| formula | symmetry | case | theory | remark | result | experiment |
|---|---|---|---|---|---|---|
| tetragonal AuPd₂Sn | P4/mmm, #123 | on the lattice of AuAg2Sn | HSE12+SOC | - | calculated Eg 0.00 eV | - |
| zinc blende cadmium selenide | F-43m, #216 | +1.2% biaxial strain in the (110) plane | PET-OMAD-S (machine-learned potential) | - | volume 28.5 Å^3/atom | unstrained CdSe (P63mc): volume = 28.05 Å³/atom (diffraction) |
| monoclinic ordered Hf₃Ta₀.₅Nb₀.₅Al₂ | C2/m, #12 | - | vdW-DF-cx | - | electronic DOS in a window of about ±0.4 eV centered on the Fermi energy 0.803 states/eV per atom | - |
| monoclinic ordered Sc₀.₅Al₀.₅N | C2/m, #12 | - | r2SCAN meta-GGA | - | volume 10.0 Å^3/atom | - |
| orthorhombic Fr₃CsPt₂H₄ | Amm2, #38 | +3% biaxial strain in the (100) plane | DFT-LDA | - | energy relative to the unstrained structure 5.755 meV/atom; direction-averaged in-plane stress σip (positive for tension) 1.190 GPa | - |
| rhombohedral ordered Mg₀.₆Zn₀.₄S₀.₆Se₀.₄ | R3m, #160 | -0.75% uniaxial strain along [1-100] | HSE06 hybrid DFT | - | calculated minimum direct band gap 3.141 eV | - |
| tetragonal CrCu₅ | P4/mmm, #123 | - | AM05 | not the ground state; doubtful | electronic DOS in a window of about ±0.2 eV centered on the Fermi energy 0.513 states/eV per atom | - |
| trigonal AlSCl | P3m1, #156 | - | HSE06+D3 | - | volume 23.9 Å^3/atom | - |
| cubic CdSnF₆ | Fm-3m, #225 | on the lattice of CaSnF6 | PBEsol+D3(BJ)-ATM | - | softest optical mode frequency at q = 0 (negative if unstable) -33.64 cm-1; average high-frequency dielectric constant 2.142; isotropically averaged refractive index n(λ → ∞) 1.464; double refraction (ne − no) 0.000 | - |
| monoclinic arsenic(III) selenide | C2/m, #12 | -0.5% uniaxial strain along [010] | rVV10 | without LO-TO splitting | highest optical phonon frequency at Γ 228 cm-1 | - |
| orthorhombic ordered Cs₀.₂₅Rb₀.₇₅Br₀.₇₅I₀.₂₅ | Amm2, #38 | - | r2SCAN+D3(BJ)-ATM | - | calculated Eg 4.46 eV | - |
| tetragonal V₂In | I4/mmm, #139 | -3% biaxial strain in the (001) plane | r2SCAN meta-GGA | - | lattice constant a 3.089 angstrom; length of lattice vector c 9.653 angstrom; density ρ 7.812 g/cm³; mean nearest-neighbour (NN) spacing 2.584 angstrom; shortest In–X distance (X in the first shell) 2.876 angstrom; distance from In to its farthest first-shell neighbor 3.089 angstrom | - |
| trigonal Zr₃Sn₂S₅Se₅ | P3m1, #156 | - | r2SCAN+D3(BJ) | - | density ρ 4.859 g/cm³; mean nearest-neighbour (NN) spacing 2.621 angstrom; lattice constant a 3.733 angstrom; length of lattice vector c 30.20 angstrom; Zr-site bond length averaged over the 6 nearest neighbours 2.628 angstrom | - |
| hexagonal SrCuSi | P6₃/mmc, #194 | - | PET-MAD-S 1.6 (machine-learned potential) | - | E_f -0.39 eV/atom | - |
| orthorhombic CsIn₃Br₄ | Cmmm, #65 | - | rev-vdW-DF2 | doubtful | conduction-band effective mass 0.38 m_e | - |
| tetragonal YScO₂H₂ | P-4m2, #115 | - | vdW-DF2 | - | conduction-band effective mass 1.01 m_e | - |
| orthorhombic ordered Sr₀.₅Ca₀.₅ScSbO | Pmm2, #25 | - | N12 | - | volume 23.6 Å^3/atom | - |
| monoclinic CsIS₂O | Cm, #8 | - | DFT (PBEsol) | doubtful | average high-frequency dielectric constant 6.845; isotropically averaged refractive index n(λ → ∞) 2.616 | - |
| cubic MgYAuGa | F-43m, #216 | +2% uniaxial strain along [110], other dimensions held | r2SCAN meta-GGA | without LO-TO splitting | highest optical phonon frequency at Γ 211 cm-1 | - |
| trigonal PbBe₇S₅Se₃ | P3m1, #156 | - | PET-OMat-S+D3(BJ) (machine-learned potential) | - | volume 16.7 Å^3/atom | - |
| orthorhombic Ag₃Pt₅ | Amm2, #38 | on the lattice of Ag3Au5 | DFT (PBEsol) | - | softest optical mode frequency at q = 0 (negative if unstable) 40.34 cm-1 | - |
| tetragonal Mo₃W₂Al | P4/mmm, #123 | - | PET-OMat-S (machine-learned potential) | - | softest optical mode frequency at q = 0 (negative if unstable) 84.23 cm-1 | - |
| tetragonal NaLiAg₂HfS₄ | P-42m, #111 | -2% biaxial strain in the (001) plane | DFT (PBEsol) | - | softest optical mode frequency at q = 0 (negative if unstable) 39.33 cm-1; average high-frequency dielectric constant 4.631; isotropically averaged refractive index n(λ → ∞) 2.152; double refraction (ne − no) -0.212 | - |
| orthorhombic CuPSe | Pnma, #62 | - | PBEsol+D3(BJ) | doubtful: it includes the strain energy of another functional's geometry | E_f -0.06 eV/atom | - |
| Sr2SiO4 | P21/m | at 4 GPa | DFT (PBEsol) | - | calculated minimum direct band gap 4.966 eV | - |
| tetragonal NiCuZnAl | P4mm, #99 | - | r2SCAN meta-GGA | - | density ρ 7.335 g/cm³; mean nearest-neighbour (NN) spacing 2.480 angstrom; lattice constant a 2.892 angstrom; length of lattice vector c 5.807 angstrom; Ni-site bond length averaged over the 14 nearest neighbours 2.655 angstrom | - |
| cubic Co₃Ge | Pm-3m, #221 | - | DFT (PBEsol) | - | electronic DOS in a window of about ±0.2 eV centered on the Fermi energy 1.682 states/eV per atom; avg. Fermi velocity vF 1.445 10⁵ m/s; spin polarization near the Fermi level -53.44 %; maximum local spin moment 0.920 Bohr magnetons | - |
| In4NAs3 | Amm2 | -2.25% biaxial strain in the (001) plane, other dimensions held | DFT-LDA | - | calculated Eg 0.00 eV | - |
| tetragonal Ac₂SeSBr₂ | P-4m2, #115 | +1.5% biaxial strain in the (001) plane | r2SCAN+D3(BJ) | - | energy relative to the unstrained structure 4.895 meV/atom; direction-averaged in-plane stress σip (positive for tension) 1.586 GPa | - |
| rhombohedral MgCdZn₅S₇ | R3m, #160 | - | MACE-MPA-0 (machine-learned potential) | - | softest optical mode frequency at q = 0 (negative if unstable) 28.17 cm-1 | - |
| monoclinic ordered Cd₀.₄Hg₀.₄Zn₀.₂S | Cm, #8 | - | DFT-LDA | - | volume 23.2 Å^3/atom | - |
| LiZrRhSn | F-43m | - | DFT (PBEsol) | - | harmonic average of the effective mass of holes over crystal directions 0.940 m_e; isotropic shear modulus μ (Hill approximation) 72.96 GPa; E_Hill 186.1 GPa; elastic stiffness constant C11 203.1 GPa; elastic stiffness constant C12 105.4 GPa | - |